Compound & Symmetry & Case & lab value & Method & Remark & Result \\
\hline
spinel Ga$_{2}$O$_{4}$Zn & - & r2SCAN+rVV10 optimized structure & refractive index = 2.074 (spinel, single crystal, at 300 nm, ellipsometry) & r2SCAN & of the electrons alone, at long wavelengths & refractive index 1.96; birefringence 0.000 \\
Mn$_{3}$Sn & P6$_{3}$/mmc & - & bulk modulus = 64.5 GPa (hexagonal kagome, antiferromagnetic, single crystal, 300 K, resonant ultrasound spectroscopy) & RPBE & - & bulk modulus 75 GPa \\
alpha-GeSe & Pnma & r2SCAN+rVV10 optimized structure & - & r²SCAN+rVV10 with independent particles and G0W0's gap & - & electronic permittivity 11.9 \\
hexagonal La$_{2}$O$_{3}$ & - & - & bulk modulus = 113 GPa (powder, high-pressure equation of state) & PET-MAD, Reuss's bound at 300 K, on a structure that the potential relaxed and DFT didn't & - & bulk modulus 103 GPa \\
RuSe$_{2}$ & Pa$\bar{3}$ & using the r²SCAN-relaxed structure & band gap = 0.9 eV & HSE06 & - & calculated band gap 1.26 eV \\
C$_{8}$Rb & Fddd & - & formation enthalpy = -48.5 kJ/mol (from graphite and excess metal) & LDA & - & formation energy -0.08 eV/atom \\
hcp Lu & - & - & - & OFR2 & - & magnetic moment 0.00 μB/atom \\
MnP-type CoP & - & - & - & PBEsol, Reuss's bound at 300 K, on the crystal relaxed again in that & - & bulk modulus 209 GPa \\
olivine Cd$_{2}$GeO$_{4}$ & - & - & a = 11.12, b = 6.57, c = 5.19 Å (diffraction, on the paper's own axes) & HSE06 & - & lattice constant a 11.237 Å; lattice constant b 6.600 Å; lattice constant c 5.215 Å \\
dwornikite (NiSO$_{4}$·H$_{2}$O) & - & - & bulk modulus = 60 GPa (monoclinic kieserite type (alpha), high-pressure crystallography) & BLYP & - & bulk modulus 56 GPa \\
ScAg2 & I4/mmm & - & - & AM05 & - & volume 18.0 Å³/atom \\
dolomite CaMg(CO3)2 & R-3 & - & bulk modulus = 94.9 GPa (dolomite, single crystal, 298 K, adiabatic) & revPBE & - & bulk modulus 79 GPa \\
kotoite (B$_{2}$Mg$_{3}$O$_{6}$) & - & - & - & r²SCANh & - & electronic permittivity 2.70 \\
beta-PbO2 & P42/mnm & - & optical gap = 1.7 eV (β) & r²SCAN0 & - & calculated band gap 1.19 eV \\
alpha-KLuO$_{8}$W$_{2}$ & - & - & - & r²SCAN0 & the highest polar mode's & TO phonon at Γ 972 cm⁻¹ \\
K2Hg(CN)4 & Fd-3m & - & - & BLYP & - & elastic constant C33 19.3 GPa; elastic constant C44 3.1 GPa; elastic constant C66 3.1 GPa \\
CoSnTi & F$\bar{4}$3m & - & - & PBEsol & - & spin moment of Ti 0.00 μB; spin moment of Co 0.00 μB \\
Cr$_{2}$O$_{4}$Zn & Fd$\bar{3}$m & - & - & revTPSS & in its own antiferromagnetic order & magnetic moment 0.00 μB/atom \\
B$_{3}$Ca$_{4}$GdO$_{10}$ & Cm & - & - & revPBE+D3 & - & formation energy -2.99 eV/atom \\
C40 TaSi2 & P6422 & - & volume = 14.47 Å³/atom (diffraction) & SCAN & - & volume 14.3 Å³/atom \\
rutile-type F$_{2}$Mn & - & - & bulk modulus = 88 GPa & LAK & - & bulk modulus 101 GPa \\
ScCo2 & Fd-3m & - & - & r²SCAN+rVV10 & - & cohesive energy 5.01 eV per atom \\
β-AgI & P63mc & - & C33 = 35.4 GPa (β, single crystal, 298 K, constant electric field), C44 = 3.73 GPa (295 K), C66 = 3.99 GPa (wurtzite, 298 K) & r²SCANh & - & elastic constant C33 39.9 GPa; elastic constant C44 4.4 GPa; elastic constant C66 4.7 GPa \\
Ga$_{3}$Ge$_{2}$O$_{10}$Pr$_{3}$S$_{3}$ & P$\bar{6}$2c & - & - & PBE & - & formation energy -2.10 eV/atom \\